Calculated properties

Formula & Space group & Case & Theory & Remark & Result & experimental value \\
\hline
PdAuSn₈ & C222 & +1.5% biaxial strain parallel to (001), zero out-of-plane strain & WC & doubtful & density of states N(E) averaged over approximately EF ± 0.2 eV 0.423 states/eV per atom & - \\
Ru₅Rh & P6̄m2 & - & TPSS & - & density of states N(E) averaged over approximately EF ± 0.2 eV 0.880 states/eV per atom & - \\
VMo₂Si₆ & Fmmm & +3% biaxial strain parallel to (100), zero out-of-plane strain & DFT-PBE & - & density of states N(E) averaged over approximately EF ± 0.2 eV 0.370 states/eV per atom; E_strain 35.33 meV atom⁻¹; mean in-plane stress σ∥ (positive = tensile) 13.08 GPa & - \\
NiPt & R-3m & - & DFT (r2SCAN) & - & density of states N(E) averaged over approximately EF ± 0.2 eV 0.643 states/eV per atom; average band velocity magnitude at EF 5.467 10⁵ m/s; spin polarization around the Fermi energy -46.35 %; largest atomic spin magnetic moment 0.931 μB & Ni0.5Pt0.5 (alloy, Fm-3m): ordered moment = 0.28 μB (for Ni, magnetic diffuse neutron scattering) \\